First-principles data

DFT-r2SCAN gives PmCuOSe [P4/nmm] a volume of 17.3 Å³ per atom. DFT-r2SCAN gives AgSc$_3$O [Imma] a volume of 16.9 Å³ per atom. vdW-DF3-opt2 gives NbTe$_2$ [P6$_3$mc] a volume of 26.1 Å³ per atom. When NbTe2 (C2/m) is measured, the volume is 26.20 Å³/atom (diffraction). r2SCAN+U predicts that black dioptase (CuSiO$_3$) has a volume of 15.6 Å³ per atom. In the lab, it shows a volume of 15.50 Å³/atom (diffraction). r2SCAN+rVV10 gives Ag$_3$AsS$_4$ [I$\bar{4}$2m] a volume of 22.3 Å³ per atom. Experiment gives Ag3AsS4 (Pmn21) a volume of 22.33 Å³/atom (diffraction). DFT-r2SCAN gives KCu4Se3 [P4/mmm] a volume of 19.4 Å³ per atom. optB86b-vdW predicts that Sb$_2$AsS$_2$ [C2/m] has a volume of 24.2 Å³ per atom. Experiment gives Sb2AsS2 (C2/m) a volume of 24.04 Å³/atom (diffraction). HSE06+D3 gives Ga$_2$ZnS$_4$ [P$\bar{3}$m1] a volume of 19.7 Å³ per atom. r2SCANh gives SnPO$_5$H [P$\bar{1}$] a volume of 11.5 Å³ per atom. r2SCAN+U gives Cu$_4$CeBa$_2$O$_8$ [Cmmm] a volume of 13.7 Å³ per atom. r2SCAN+rVV10 predicts that Ag2Al2Te3S [C2] has a volume of 27.6 Å³ per atom. r2SCANh gives Dy12Ge5S28 [P1] a volume of 21.3 Å³ per atom. DFT-r2SCAN gives TiCeLiO$_4$ [P4/nmm] a volume of 12.1 Å³ per atom. DFT-r2SCAN predicts that FeMgP [P4/nmm] has a volume of 14.7 Å³ per atom. DFT-r2SCAN gives PdLiH [P4/mmm] a volume of 10.0 Å³ per atom. DFT-r2SCAN gives HfY$_5$N$_4$ [C2/m] a volume of 17.3 Å³ per atom. DFT-r2SCAN predicts that Be$_2$Ru [P6$_3$/mmc] has a volume of 9.5 Å³ per atom. PBE0 predicts that ZrPbO$_4$ [P2/c] has a volume of 13.0 Å³ per atom. DFT-r2SCAN gives Pt5ZnGe [P4/mmm] a volume of 15.6 Å³ per atom. DFT-HSE06 predicts that TiRhLiO$_4$ [Imma] has a volume of 10.5 Å³ per atom. DFT-r2SCAN gives MgIn10O16 [R3m] a volume of 13.7 Å³ per atom. DFT-r2SCAN gives zincospiroffite (Zn$_2$Te$_3$O$_8$) a volume of 14.8 Å³ per atom. As measured, it has a volume of 14.82 Å³/atom (diffraction). r2SCAN+rVV10 gives Ti$_2$CaSrO$_6$ [Cmcm] a volume of 11.5 Å³ per atom. DFT-r2SCAN gives Al2WO6 [P-31m] a volume of 9.3 Å³ per atom.